Simulation summary

C49 titanium disilicide (Cmcm, orthorhombic)
functional: r2SCAN meta-GGA
shear modulus of elasticity: 115 GPa
Young's modulus of elasticity: 270 GPa
experiment: TiSi2 (C49, Cmcm): Young's modulus = 142 GPa (film, wafer curvature); TiSi2 (Fddd): shear modulus = 116.9 GPa (single crystal, Hill average of Nakamura's measured elastic constants)

AgAl2Br8 (C2/m)
functional: r²SCAN+rVV10
shear modulus of elasticity: 5 GPa
Young's modulus of elasticity: 13 GPa